Computed values

r2SCAN meta-GGA gives MgSeO4 (I-4) a volume of 18 Å³/atom.
r2SCAN meta-GGA gives ZrVI6 (P-31m) (remark: not the ground state) a net moment of 0.4 μB/atom.
PET-OMAD-S (machine-learned potential) gives InAl4P5 (R3m) (pressurized to 1.5 GPa) a lowest optical phonon at the zone centre (negative if imaginary) of 47.06 cm⁻¹.
N12 predicts that InNiF6 (R-3) (under uniaxial strain of +3% in the [0001] direction, other dimensions fixed) has a net moment of 0.1 μB/atom.
rVV10 predicts that Li2OsCl6 (R-3) has a volume of 21 Å³/atom.
r2SCAN meta-GGA predicts that NaScAg2Cl6 (R3) (+1.5% biaxial strain in the (0001) plane, other dimensions held) has a computed smallest direct gap of 3.158 eV.
PET-OMAD-S (machine-learned potential) predicts that Cd3Mg2SeTe4 (I-4m2) (at 1 GPa) has a volume of 32 Å³/atom.
Measurements on unstrained Ru (P63/mmc) find a volume of 13.55 Å³/atom (diffraction). DFT-LDA gives hcp Ru (P63/mmc) (+3% uniaxial strain along [11-20]) a volume of 13 Å³/atom.
DFT (PBEsol) gives Li4ZnN2 (R-3m) a mean electron mass of 0.63 m_e.
DFT (PBEsol) predicts that PdSnSb (F-43m) has a volume of 23 Å³/atom.
HSEsol gives SnSi2 (P2/m) a computed smallest direct gap of 0.426 eV.
r²SCAN+SOC gives Ti3Zn2In (P4/mmm) an energy of formation of -0.2 eV/atom.
DFT (PBEsol) gives FrNa2AsS4 (I-42m) an elastic Debye temperature of 175.2 K.
r2SCAN meta-GGA gives Cs2TeCl4I2 (I4/mmm) (pressurized to 1.5 GPa) a change in volume of -9.172 %.
DFT (PBEsol) gives Ge4SiC3 (P3m1) a density of states within about 0.2 eV of the Fermi level of 0.167 states/eV per atom.
revTPSS gives AuSiP2 (P-4m2) a volume of 19 Å³/atom.